Simulation summary

Compound & Symmetry & System & Method & Remark & Result & measured \\
\hline
RuMnYSi2 & No. 119 & - & r2SCAN meta-GGA & - & density 6.135 g/cm³; mean distance to the nearest neighbour 2.535 Å; mean distance from Mn to its 4 nearest neighbours 2.401 Å; mean distance from Ru to its 4 nearest neighbours 2.401 Å & - \\
Zn2Cd2SeS3 & No. 5 & - & DFT-LDA & - & mean electron mass 0.11 m_e & - \\
Ru2AgCu3 & Amm2 & at 1.5 GPa & r2SCAN meta-GGA & without LO-TO splitting & top optical phonon 235 cm-1 & - \\
BaSr2Tl3S3Cl3 & Cm & +1% biaxial strain in the (001) plane & r2SCAN meta-GGA & - & theoretical smallest direct gap 3.003 eV & - \\
Sr2AsI & No. 166 & ε_[1-100] = -1.5%, uniaxial & GGA-PBEsol & without LO-TO splitting & top optical phonon 157 cm-1 & - \\
MoCs2OF5 & No. 107 & -1.2% equibiaxial strain in (001) & GGA-PBEsol & - & volume 20.6 Å³/atom & - \\
Ba3CaSe4 & P4/mmm & -4.5% uniaxial strain along [110] & GGA-PBEsol & - & static permittivity 21.7 & - \\
Sr2Pt2In & Immm & - & WC & - & density of states within about 0.2 eV of the Fermi level 0.541 states/eV per atom & - \\
Pd2AuIn4 & C2/m & - & HSE06 hybrid DFT & doubtful: the k-mesh, or the interpolation on it, may be too coarse & lowest optical phonon at the zone centre (negative if imaginary) 60.86 cm⁻¹ & - \\
Mg2CaPAs & No. 156 & - & PET-OMat-S (machine-learned potential) & - & volume 22.8 Å³/atom & - \\
BiCsSTe & No. 160 & - & r2SCAN meta-GGA & - & mean electron mass 0.19 m_e & - \\
Zn2LaMgGe2 & No. 164 & - & r2SCAN meta-GGA & - & density 6.118 g/cm³; mean distance to the nearest neighbour 2.719 Å; lattice constant a 4.409 Å; lattice constant c 7.082 Å; mean distance from the Zn site to its 7 nearest neighbours 2.724 Å & - \\
CdYAsSe & R3m & - & r2SCAN+rVV10 & - & volume 31.1 Å³/atom & - \\
Al6P2AsSb3 & No. 156 & -1.5% equibiaxial strain in (11-20) & PET-OMAD-S (machine-learned potential) & - & volume 24.5 Å³/atom & - \\
Ag2BaS2 & No. 164 & - & r2SCAN meta-GGA & - & lattice constant a 4.381 Å; lattice constant c 7.238 Å; density 5.758 g/cm³; mean distance to the nearest neighbour 2.758 Å & a = 4.386, c = 7.194 Å (X-ray diffraction) \\
AuMg2Sr & No. 63 & - & HSE06 hybrid DFT & - & volume 26.5 Å³/atom & - \\
KBa2SbO5 & Immm & - & r2SCAN+rVV10 & - & mean electron mass 0.45 m_e & - \\
Al2GaInN4 & No. 121 & -1.2% equibiaxial strain in (001) & r2SCAN meta-GGA & - & strain normal to the (001) plane 1.373 % & - \\
SrPtP & P-6m2 & - & r2SCAN+SOC & - & density of states within about 0.2 eV of the Fermi level 0.450 states/eV per atom; mean Fermi velocity 6.141 10⁵ m/s & - \\
Al3AsSb2 & No. 119 & -2.4% equibiaxial strain in (001) & HSE06 hybrid DFT & - & theoretical smallest direct gap 1.613 eV & - \\
Mg2GeSiN4 & No. 82 & - & GAM & - & lowest optical phonon at the zone centre (negative if imaginary) 270.6 cm⁻¹; mean electronic relative permittivity 4.559; long-wavelength refractive index (mean over directions) 2.135; birefringence (extraordinary less ordinary index) 0.075 & - \\
SnCdAg2S4 & No. 6 & - & GGA-PBEsol & - & volume 23.9 Å³/atom & - \\
spinel CdIn2O4 & Fd-3m & +1% biaxial strain in the (110) plane & HSE06 hybrid DFT & - & theoretical smallest direct gap 2.556 eV & - \\
Al5Ti3 & No. 42 & - & AM05 & - & energy of formation -0.22 eV/atom & - \\